Computed values

## cubic double perovskite Sr2ZnMoO6, under 2 GPa
LAK results
calculated band gap: 2.45 eV
expt.: Sr2ZnMoO6 (I4/m) at ambient pressure: band gap = 2.7 eV (powder, diffuse reflectance)

## CuS in P42/mmc, under uniaxial strain of +0.8% in the [100] direction
DFT-PBEsol results
density of states within about 0.2 eV of the Fermi level: 0.380 states/eV per atom
mean Fermi velocity: 6.401 10⁵ m/s
energy relative to the unstrained cell: 0.016 meV/atom

## Fe2CoPd in I4/mmm
PET-OMat-S (machine-learned potential) results
formation energy: 0.03 eV/atom

## CdZnSeS in Pmm2, (001) in-plane biaxial strain of -2%
Stillinger-Weber (force field) results
energy relative to the unstrained cell: 6.516 meV/atom
mean in-plane stress, positive in tension: -2.205 GPa

## Fe2CoPt in Pmm2, (001) in-plane biaxial strain of -0.8%
DFT-PBE results
volume: 12.7 Å³/atom

## NbTaSi4 in Pmma
SevenNet-0 (machine-learned potential) results
remark: without LO-TO splitting
highest zone-center phonon frequency: 348 cm-1

## TiSeTe in P-3m1, (0001) in-plane biaxial strain of +2%
PBE+D3(BJ) results
strain normal to the (0001) plane: -1.861 %

## Co2NiSi6 in P-3m1, under 2 GPa
DFT-PBEsol results
density of states within about 0.2 eV of the Fermi level: 0.216 states/eV per atom